palladium (No. 225), +1.12% shear strain between [110] and [001]; GGA-PBEsol; mean distance to the nearest neighbour 2.730 Å; shortest distance from Pd to its first shell of neighbours 2.730 Å; longest distance from Pd to its first shell of neighbours 2.752 Å
zinc-blende GaAs (F-43m), +1.2% uniaxial strain along [110]; rSCAN; calculated smallest direct gap 0.818 eV; vs measured: unstrained GaAs (zincblende, F-43m): band gap 1.43 eV
bütschliite K2CaC2O6; r2SCAN+D3(BJ) (remark: doubtful: it includes the strain energy of another functional's geometry); formation energy -2.22 eV/atom
zinc-blende cadmium selenide (No. 216); DFT-LDA; bulk modulus 58 GPa; vs measured: CdSe (wurtzite, P63mc): bulk modulus 53 GPa
Zr4Al2CN (No. 164); WC; density of states within about 0.2 eV of the Fermi level 0.391 states/eV per atom
LuZnSn (No. 216); GGA-PBEsol; bulk modulus 68 GPa
Mg4Rh3Au (No. 229); DFT-LDA; longitudinal speed of sound in a polycrystal 4.999 km/s; transverse speed of sound in a polycrystal 2.674 km/s; elastic Debye temperature 363.1 K
2H-copper gallium oxide (No. 194); GGA-PBEsol; mean electron effective mass 0.48 m_e
Nb2SnC MAX phase (P63/mmc); AM05; calculated band gap 0.00 eV; vs measured: band gap 0 eV (a metal, no gap)
NbMoAlC (P-6m2); GGA-PBEsol; bulk modulus 194 GPa
NbRh2Al (No. 123); DFT-LDA; density of states within about 0.2 eV of the Fermi level 0.537 states/eV per atom; mean Fermi velocity 5.723 10⁵ m/s
LiAu5 (No. 216); PET-OMat-S (machine-learned potential) (remark: without LO-TO splitting); highest zone-center phonon frequency 224 cm-1
L12 Au3Pd (Pm-3m); EAM (force field); volume 16.4 Å³/atom
HfTi2CN2 (No. 164); GGA-PBEsol; bulk modulus 266 GPa
WMoN2 (Imm2); GGA-PBEsol; formation energy -0.41 eV/atom
antifluorite potassium telluride; GGA-PBEsol (remark: without LO-TO splitting); highest zone-center phonon frequency 112 cm-1
zinc silicon nitride (No. 160); PET-OMAD-S (machine-learned potential); shear modulus (Hill average) 93.77 GPa; Young's modulus (Hill average) 240.2 GPa; elastic constant C11 330.7 GPa; elastic constant C12 112.0 GPa; elastic constant C13 97.43 GPa; elastic constant C33 368.2 GPa
Cs2PbCl6 (Fm-3m), +2.4% biaxial strain in the (001) plane; PET-MAD-S 1.6+D3(BJ) (machine-learned potential); energy relative to the unstrained cell 1.582 meV/atom; mean in-plane stress, positive in tension 0.361 GPa
hcp Re (P63/mmc), +2.4% biaxial strain in the (0001) plane; GGA-PBE; density of states within about 0.2 eV of the Fermi level 0.951 states/eV per atom; mean Fermi velocity 4.335 10⁵ m/s; energy relative to the unstrained cell 35.80 meV/atom; mean in-plane stress, positive in tension 14.77 GPa
ordered Ge0.5Si0.5C (No. 115), -1% uniaxial strain along [001]; PBEsol on HSE06 bands + SOC (remark: doubtful); electron mobility at 300 K (mean over directions) 1366 cm²/(V s); electron mobility at 300 K (along the stress) 2045 cm²/(V s); electron mobility at 300 K (across the stress, on average) 1027 cm²/(V s); hole mobility at 300 K (mean over directions) 339.0 cm²/(V s); hole mobility at 300 K (along the stress) 333.3 cm²/(V s); hole mobility at 300 K (across the stress, on average) 341.9 cm²/(V s)
α-magnesium; GGA-PBEsol; lattice constant a 3.170 Å; lattice constant c 5.174 Å; density 1.793 g/cm³; mean distance to the nearest neighbour 3.169 Å; mean distance from Mg to its 12 nearest neighbours 3.169 Å; vs measured: a = 3.202 Å (hexagonal), density 1.74 g/cm³ (cast)
YSc2AlN4 (Cmmm); PBE0; calculated band gap 1.96 eV
anti-NiAs-type niobium nitride, +2% biaxial strain in the (0001) plane, other dimensions held; r²SCAN; density of states within about 0.2 eV of the Fermi level 0.192 states/eV per atom; mean Fermi velocity 4.530 10⁵ m/s; Drude plasma energy (mean over directions) 3.149 eV; Drude plasma energy (in the basal plane) 2.946 eV; Drude plasma energy (along c) 3.521 eV; resistivity times mean free path, ρλ (mean over directions) 23.98 10⁻¹⁶ Ω m²; vs measured: NbN (Fm-3m): plasma energy 9.15 eV (film, Drude-Lorentz fit to a published dielectric function), plasma energy 7.17 eV (film, 295 K, Drude-Lorentz fit to published optical spectra)
ordered InP0.5As0.5 (No. 122); PET-OMAD-S (machine-learned potential); bulk modulus 59 GPa